Computed values

| compound | space group | system | measured | theory | remark | result |
|---|---|---|---|---|---|---|
| bct Sn | I4/mmm | -3.6% uniaxial strain along [100] | - | GFN1-xTB (tight binding) | - | strain energy per atom -15.01 meV atom⁻¹; uniaxial normal stress (compression negative) 7.263 GPa |
| 4H-Ge | - | -4.5% biaxial strain in the (0001) plane, other dimensions held | - | GGA-PBE | - | strain energy per atom 53.90 meV atom⁻¹; mean biaxial stress (tension positive) -8.909 GPa |
| LaBiAl2O6 (lanthanum bismuth aluminum oxide) | P-3m1 | - | - | MACE-MPA-0 (machine-learned potential) | - | formation enthalpy -2.7 eV/atom |
| PtAl4 | C2/m | at 10 GPa | - | EAM (force field) | - | atomic volume 15 A^3/atom |
| ordered W0.25Mo0.75Te2 | Pm | +1% biaxial strain in the (001) plane | - | PBE+D3(BJ) | - | atomic volume 24 A^3/atom |
| WRuIrCo | Pmmm | - | - | DFT-LDA | - | D(E) averaged from about 0.2 eV below to about 0.2 eV above EF 0.509 states/eV per atom; mean Fermi velocity ⟨vF⟩ 4.899 10⁵ m/s |
| MnFe2Si (manganese iron silicide) | Fm-3m | - | volume 10.92 Å³/atom (diffraction) | GGA-PBE | not the ground state | atomic volume 11 A^3/atom |
| B2 FeAl | - | at 2.5 GPa | FeAl (Pm-3m) at ambient pressure: ordered moment 0 μB (for Fe) | DFT-LDA | - | D(E) averaged from about 0.2 eV below to about 0.2 eV above EF 1.048 states/eV per atom; mean Fermi velocity ⟨vF⟩ 3.279 10⁵ m/s; spin polarisation of the electronic states near the Fermi level -73.88 %; largest local magnetic moment (spin contribution) 0.791 Bohr magnetons |
| ZrSnSe2Te2 | - | two-dimensional crystal, -3% biaxial strain in its plane | - | GGA-PBEsol | - | calculated band gap 0.0 eV |
| tetragonal WSi2 | - | -1% uniaxial strain along [100] | - | MACE-MPA-0 (machine-learned potential) | - | min. optical phonon freq. at Γ (imag. as negative) 245.6 1/cm |
| GeCr2SiTe6 | R3 | +2.25% shear strain between [1-100] and [11-20] | - | PBEsol0 | - | net magnetic moment μ 0.6 μ_B/atom |
| TiSnSe4 (titanium tin selenide) | Imma | -1.5% biaxial strain in the (001) plane | - | GGA-PBEsol | - | atomic volume 24 A^3/atom |